Computed values

Compound, Symmetry, System, Method, Magnetization M [μB/atom], measured
ScCrO3 (scandium chromite), "R3c, no. 161", FM state, HSEsol, 0.60, -
MgCuO3, R-3, -, HSE06, 0.20, -
Ba3IrMn2O9, "R3m, no. 160", (0001) in-plane biaxial strain of -4.5%, PBE, 0.07, -
CsVWO6, Imma, -, PBE+U, 0.00, -
CsLiCoF4, "P4/mmm, no. 123", at a pressure of 1.5 GPa, r2SCAN, 0.00, -
MnNiAl2, "P4/mmm, no. 123", -, r2SCAN, 0.64, "Ni0.5Mn0.5Al (alloy, Pm-3m): saturation moment per atom = 0.385 μB (4 K, vibrating sample magnetometry)"
Co9PtNi2, "P4/mmm, no. 123", -, PBEsol, 1.35, -
FeCoNi, Imm2, +3% uniaxial strain along [010], revTPSS, 1.60, "unstrained Fe0.3333Co0.3333Ni0.3333 (alloy, Fm-3m): saturation moment per atom = 1.7 μB (5 K, SQUID magnetometry)"